Calculations on Y2Ru (space group I4/mcm) with r²SCAN yield a volume of 24.4 Å³ per atom.

Calculations on the (0 0 1) BaSn2S5 surface (space group Pccn) with r²SCAN yield an ionization energy of 5.65 eV.

With HSE, we obtain for Hf2(CN2)N2 (space group P-3m1) a calculated least direct gap of 3.90 eV.

With r²SCAN, we obtain for the (001) surface of MnCo2Sn3 (space group Cmmm) an adsorption energy of H2O by r2SCAN of -0.51 eV, an adsorption energy of NH3 by r2SCAN of -0.78 eV and an adsorption energy of H2O less that of NH3 by r2SCAN of 0.269 eV.

With r²SCAN, we obtain for Ba2Mg3Si4 (space group C2/m) a shear modulus of 36 GPa and a Young's modulus of 87 GPa.

Calculations on the (1 2 0) TiV2Mo3B4 surface (space group Amm2) with r²SCAN yield a work function of 4.58 eV.

With r²SCAN, we obtain for V6MoMn (space group P4/mmm) a shear modulus of 36 GPa and a Young's modulus of 99 GPa.

Calculations on NaCuTe (space group P6_3/mmc) with r2SCAN+rVV10 yield a shear modulus of 22 GPa and a Young's modulus of 55 GPa.

With r2SCAN+U, we obtain for monoclinic LiMnO2 a formation energy of -2.16 eV per atom. Experiment gives LiMnO2 (Pmmn) a formation enthalpy of -839.4 kJ/mol (powder, 300 K).

With r²SCAN, we obtain for the (3 1 0) SrNi4Zn8 surface (space group I4/mmm) (treated as non-magnetic) a surface energy of 1.26 J/m².

With RPBE, we obtain for the (0 0 1) KSn3As3 surface (space group Pnma) (remark: on (001), C nearest to K, O to K and Sn) an energy of CO2's fragments side by side in RPBE of 0.80 eV.

Calculations on the (0 1 1) Pb23ZnO24 surface (space group Amm2) with r2SCAN+rVV10 yield a surface energy of 0.45 J/m².

Calculations on antiperovskite Ni3InN with r²SCAN yield a formation energy of -0.14 eV per atom.

With r²SCAN, we obtain for the (3 1 0) spinel Er2MgSe4 surface (remark: on (310), next to Er and Se) a barrier to splitting adsorbed H2 in r2SCAN of 0.70 eV, a barrier to splitting gaseous H2 in r2SCAN of 0.473 eV, an energy of H2's fragments side by side in r2SCAN of 0.28 eV and a transition-state energy for splitting H2 in r2SCAN of 0.47 eV.

Calculations on the (0 1 0) wolframite-type ScNbO4 surface (space group P2/c) with the study of adsorption in HSE06 (starting from r2SCAN's structures) yield an adsorption energy of OH by HSE06 of 2.17 eV.

Calculations on the (1 0 0) SrCaGe surface (space group Pnma) with r²SCAN yield an ionization energy of 2.25 eV.

With r²SCAN, we obtain for NdMn4Si2 (space group Cmmm) (remark: 4f moments left out) a magnetic moment of 0.00 μB per atom.

Calculations on the S interstitial (S_i) in Pd2Pt8Zn (space group C2/m) with r²SCAN yield a binding energy of one added S atom of -1.64 eV, a volume that one added S atom takes up of 19.5 Å³ and a change of the cell's net moment with one S atom added of 0.00 μB.

With r²SCAN, we obtain for the (01-12) surface of Co3Al4 (space group R-3m) a surface energy of 2.07 J/m².

Calculations on the (0001) AlSe surface (space group P6_3/mmc) with HSE06, as a correction to r2SCAN+rVV10 yield an ionisation energy by HSE06 of 5.60 eV and an electron affinity by HSE06 of 3.98 eV.

With r²SCAN, we obtain for 1T-RhTe2 (space group P-3m1) a formation energy of -0.43 eV per atom.

Calculations on hollandite KTi6O12 with r²SCAN yield a formation energy of -3.24 eV per atom.

Calculations on the (1 0 1) K2TiO3 surface (space group Cmcm) with r²SCAN yield an adsorption energy of whole H2 in r2SCAN of -0.10 eV.

Calculations on the B interstitial (B_i) in NbNi9Sn2 (space group P4/mmm) with r²SCAN yield a binding energy of one added B atom of 0.23 eV, a volume that one added B atom takes up of 7.5 Å³ and a change of the cell's net moment with one B atom added of 0.00 μB.